First-principles data

1. ordered Ge₀.₂₅Si₀.₇₅ (112̄0) surface in P3m1, d_slab = 3.9 Å, hydrogen termination: HSE06@PBE calculated lowest direct band-gap energy E_dir 4.017 eV
2. ordered Mg₀.₅Zn₀.₅Br₂ in C2/m: GLLB-SC calculated lowest direct band-gap energy E_dir 5.455 eV
3. low cristobalite (SiO₂), (100) face, 7.6 Å slab: GGA-PBE calculated lowest direct band-gap energy E_dir 5.707 eV; vs measured: bulk SiO2 (P42/mnm): optical gap 8.75 eV (single crystal, 290 K, optical absorption threshold)
4. MoSeS in P-3m1, sheet, 4 layers: GGA-PBE calculated lowest direct band-gap energy E_dir 1.600 eV
5. antifluorite Li₂Se (110) surface, 12.8 Å slab: GGA-PBE calculated lowest direct band-gap energy E_dir 3.173 eV
6. PbSe in Cmcm, two-dimensional crystal, 2-layer stack: HSE06@PBE calculated lowest direct band-gap energy E_dir 1.569 eV; vs measured: bulk PbSe (rocksalt, Fm-3m): smallest direct gap 0.29 eV (300 K, direct)
7. beta-GaN (110) surface, 9.5 Å slab: WC+SOC calculated lowest direct band-gap energy E_dir 1.745 eV; vs measured: bulk GaN (zincblende, F-43m): band gap 3.28 eV
8. ordered Si₀.₅Ge₀.₅ (100) surface in Imm2, d_slab = 7.9 Å, hydrogen termination: GGA-PBE calculated lowest direct band-gap energy E_dir 1.268 eV
9. CuPt-ordered Al₀.₅Ga₀.₅As (112̄0) surface, 10.0 Å slab: GGA-PBEsol calculated lowest direct band-gap energy E_dir 1.087 eV
10. CdSnO₃ (100) surface in C2/m, 11.6 Å slab: HSE06@PBE calculated lowest direct band-gap energy E_dir 2.164 eV; vs measured: bulk CdSnO3 (Pnma): band gap 3.0 eV (powder)
11. orthorhombic MgSiN₂ (010) surface in Pna2₁, 9.7 Å slab: rev-vdW-DF2 calculated lowest direct band-gap energy E_dir 3.102 eV; vs measured: MgSiN2 (Pna21): smallest direct gap 6.35 eV (film, optical transmittance)
12. MgZnSSe (112̄0) surface in R3m, 6.0 Å slab: HSE06@PBE calculated lowest direct band-gap energy E_dir 3.520 eV
13. rhombohedral BiAlO3 in R3c, (11-20) surface, 8.1 Å film: HSE06@PBE calculated lowest direct band-gap energy E_dir 4.072 eV
14. PtS₂ in P3̄m1, two-dimensional crystal, 4-layer stack: HSEsol calculated lowest direct band-gap energy E_dir 1.581 eV
15. ordered Zr₀.₅Ti₀.₅O₂ (100) surface in P2₁, 9.9 Å slab: HSE calculated lowest direct band-gap energy E_dir 4.054 eV; vs measured: bulk Zr0.5Ti0.5O2 (alloy, Pbcn): band gap 3.65 eV (diffuse reflectance at room temperature)
16. ordered Hg₀.₅Zn₀.₅Te (112̄0) surface in R3m, 6.7 Å slab: HSE calculated lowest direct band-gap energy E_dir 1.826 eV
17. ordered PbTe₀.₅S₀.₅ in R3̄m: LDA calculated lowest direct band-gap energy E_dir 0.497 eV
18. CdHgZnTe₃ (100) surface in Imm2, 9.0 Å slab: HSE06@PBE calculated lowest direct band-gap energy E_dir 1.823 eV
19. Mg₃SSe₂ (112̄0) surface in P3m1, 6.2 Å slab: HSE06@PBE calculated lowest direct band-gap energy E_dir 3.636 eV
20. ordered Si₀.₅Ge₀.₂₅Sn₀.₂₅ (112̄0) surface in R3m, d_slab = 4.1 Å, hydrogen termination: PBE+D3(BJ) calculated lowest direct band-gap energy E_dir 2.063 eV
21. Sb₂SeTe₂ in R3m, two-dimensional crystal, 2-layer stack: r²SCAN+D4 calculated lowest direct band-gap energy E_dir 0.498 eV; vs measured: bulk Sb2SeTe2 (alloy, R-3m): band gap 0.24 eV (300 K, infrared transmission)
22. Na2BrCl in P4/mmm, (110) surface, 5.8 Å film: PBE+D3 calculated lowest direct band-gap energy E_dir 4.761 eV
23. wurtzite CdS in P63mc, (10-10) surface, 10.7 Å film: r²SCAN+D4 calculated lowest direct band-gap energy E_dir 1.881 eV; vs measured: bulk CdS (greenockite, P63mc): band gap 2.4 eV
24. InS in P6₃/mmc: r²SCAN+D3(BJ) calculated lowest direct band-gap energy E_dir 1.295 eV; vs measured: InS (orthorhombic, Pnnm): smallest direct gap 2.58 eV (single crystal, 10 K, optical absorption)
25. In₂GaP₂As (010) surface in Imm2, 12.3 Å slab: vdW-DF-C09 calculated lowest direct band-gap energy E_dir 1.009 eV
26. Ga₂AlAs₃ (010) surface in Cmc2₁, 10.4 Å slab: LDA calculated lowest direct band-gap energy E_dir 1.136 eV
27. Ga4As3Sb in Cm, (010) surface, 10.2 Å film: GGA-PBEsol calculated lowest direct band-gap energy E_dir 1.032 eV; vs measured: GaAs0.75Sb0.25 (alloy, F-43m): band gap 1.08 eV (film, 300 K, photoemission)
28. zinc-blende AlAs (110) surface, 8.1 Å slab: HSE calculated lowest direct band-gap energy E_dir 2.396 eV; vs measured: bulk AlAs (F-43m): smallest direct gap 3.0 eV (298 K)
29. ScGe2SbS5 in P3m1, sheet, 1 layer: LDA calculated lowest direct band-gap energy E_dir 0.922 eV
30. InGaAlAs₃ (112̄0) surface in P3m1, 4.1 Å slab: PBE+D4 calculated lowest direct band-gap energy E_dir 1.878 eV
31. 3R-WS2 in R3m, sheet, 2 layers: LDA calculated lowest direct band-gap energy E_dir 1.819 eV; vs measured: bulk WS2 (3R, R3m): smallest direct gap 2.06 eV (77 K, A exciton transition energy, exciton binding not added)
32. 1T-SnSe2 in P-3m1, sheet, 5 layers: WC calculated lowest direct band-gap energy E_dir 0.758 eV; vs measured: bulk SnSe2 (P-3m1): smallest direct gap 1.62 eV (optical measurement)